MnIr2 in I41/amd | r²SCAN | site magnetic moment (max.): 3.43 μB | magnetization: 0.00 T | absolute value of the spin polarization at EF: 0.00 % | energy of the lowest non-ferromagnetic order relative to the ferromagnetic state: -158 meV per magnetic atom
Ti12Sn3O30(NO2) in C2, no. 5 | r²SCANh (remark: the magnetic order is undecided) | site magnetic moment (max.): 0.21 μB | magnetization: 0.02 T
FeNi2 in I41/amd, no. 141 | r²SCAN | site magnetic moment (max.): 3.08 μB | magnetization: 1.57 T | absolute value of the spin polarization at EF: 71 % | energy of the lowest non-ferromagnetic order relative to the ferromagnetic state: 74 meV per magnetic atom [experiment: FeNi2 (alloy, Fm-3m): saturation moment per atom 1.444 μB (2 K, SQUID)]
Y11RuF36 in P1, no. 1 | r²SCAN0 (remark: the magnetic order is undecided) | site magnetic moment (max.): 3.60 μB | magnetization: 0.11 T
Fe3Ni8 in P4/mmm, no. 123 | r²SCAN | site magnetic moment (max.): 3.19 μB | magnetization: 1.46 T | absolute value of the spin polarization at EF: 61 % | energy of the lowest non-ferromagnetic order relative to the ferromagnetic state: 22 meV per magnetic atom
Co3SnB in Pm-3m, no. 221 | r²SCAN | site magnetic moment (max.): 1.01 μB | magnetization: 0.57 T | absolute value of the spin polarization at EF: 14 % | energy of the lowest non-ferromagnetic order relative to the ferromagnetic state: 18 meV per magnetic atom
pseudobrookite CoTi2O5 | r²SCAN+U | site magnetic moment (max.): 2.54 μB | magnetization: 0.00 T | energy of the lowest non-ferromagnetic order relative to the ferromagnetic state: -12 meV per magnetic atom
Ga15WSe40 in P1, no. 1 | r²SCAN+rVV10 (remark: the magnetic order is undecided) | site magnetic moment (max.): 1.50 μB | magnetization: 0.02 T | energy of the lowest non-ferromagnetic order relative to the ferromagnetic state: 0.0 meV per magnetic atom
CoNi2Bi2S2 in C2/m | r²SCAN | site magnetic moment (max.): 1.16 μB | magnetization: 0.00 T | absolute value of the spin polarization at EF: 0.00 % | energy of the lowest non-ferromagnetic order relative to the ferromagnetic state: -14 meV per magnetic atom
La11V4O26 in P1, no. 1 | r²SCAN+U (remark: the magnetic order is undecided) | site magnetic moment (max.): 0.70 μB | magnetization: 0.02 T | energy of the lowest non-ferromagnetic order relative to the ferromagnetic state: 0.0 meV per magnetic atom
Pb31VSe32 in I4/mmm, no. 139 | r²SCAN+rVV10 (remark: the magnetic order is undecided) | site magnetic moment (max.): 2.63 μB | magnetization: 0.02 T | energy of the lowest non-ferromagnetic order relative to the ferromagnetic state: 0.0 meV per magnetic atom
Gd3ScO6 in Cmc21, no. 36 | r²SCAN (remark: the magnetic order is undecided) | site magnetic moment (max.): 6.86 μB | magnetization: 0.00 T | energy of the lowest non-ferromagnetic order relative to the ferromagnetic state: -4 meV per magnetic atom
FeCoGa in P-3m1 | r²SCAN | site magnetic moment (max.): 2.96 μB | magnetization: 1.27 T | absolute value of the spin polarization at EF: 21 % | energy of the lowest non-ferromagnetic order relative to the ferromagnetic state: 51 meV per magnetic atom
NiTa2O6 in P42/mnm | r²SCAN | site magnetic moment (max.): 1.66 μB | magnetization: 0.00 T | energy of the lowest non-ferromagnetic order relative to the ferromagnetic state: -7 meV per magnetic atom [experiment: ordered moment 1.93 μB (for Ni, at 2 K, by neutron diffraction, on a powder)]
KLuMnWO6 in P21, no. 4 | r²SCAN+U | site magnetic moment (max.): 4.12 μB | magnetization: 0.00 T | energy of the lowest non-ferromagnetic order relative to the ferromagnetic state: -3 meV per magnetic atom
Ce4Si3S12 in R3c, no. 161 | r²SCAN (remark: the magnetic order is undecided) | site magnetic moment (max.): 0.99 μB | magnetization: 0.11 T | energy of the lowest non-ferromagnetic order relative to the ferromagnetic state: 0.0 meV per magnetic atom
Ni3Ga in Pm-3m, no. 221 | r²SCAN | site magnetic moment (max.): 0.38 μB | magnetization: 0.25 T | absolute value of the spin polarization at EF: 59 % | energy of the lowest non-ferromagnetic order relative to the ferromagnetic state: 29 meV per magnetic atom [experiment: Ni3Ga (Pm-3m): saturation moment per atom 0.029 μB (doped with 0.1 at.% Fe; printed per Fe atom, magnetization)]
V16PSe15 in Cm, no. 8 | r²SCAN | site magnetic moment (max.): 2.37 μB | magnetization: 0.00 T | energy of the lowest non-ferromagnetic order relative to the ferromagnetic state: -212 meV per magnetic atom
AgBi2F12 in P-1, no. 2 | r²SCAN+D4 | site magnetic moment (max.): 0.60 μB | magnetization: 0.00 T | energy of the lowest non-ferromagnetic order relative to the ferromagnetic state: -3 meV per magnetic atom
Ba3Co10O17 in R-3m, no. 166 | r²SCAN (remark: the magnetic order is undecided) | site magnetic moment (max.): 2.72 μB | magnetization: 0.13 T | absolute value of the spin polarization at EF: 42 % | energy of the lowest non-ferromagnetic order relative to the ferromagnetic state: -49 meV per magnetic atom
LaMn4Si2 in Cmmm, no. 65 | r²SCAN | site magnetic moment (max.): 3.75 μB | magnetization: 0.00 T | absolute value of the spin polarization at EF: 0.00 %
Sr4Mn3O10 in Cmce, no. 64 | r²SCAN+U | site magnetic moment (max.): 2.53 μB | magnetization: 0.00 T | energy of the lowest non-ferromagnetic order relative to the ferromagnetic state: -23 meV per magnetic atom
CrFe2AlB4 in Pmmm | r²SCAN (remark: the magnetic order is undecided) | site magnetic moment (max.): 1.64 μB | magnetization: 0.00 T | absolute value of the spin polarization at EF: 0.00 % | energy of the lowest non-ferromagnetic order relative to the ferromagnetic state: -2 meV per magnetic atom
Cu3CrSe4 in P-43m, no. 215 | r²SCAN | site magnetic moment (max.): 1.76 μB | magnetization: 0.07 T | absolute value of the spin polarization at EF: 97 % | energy of the lowest non-ferromagnetic order relative to the ferromagnetic state: 18 meV per magnetic atom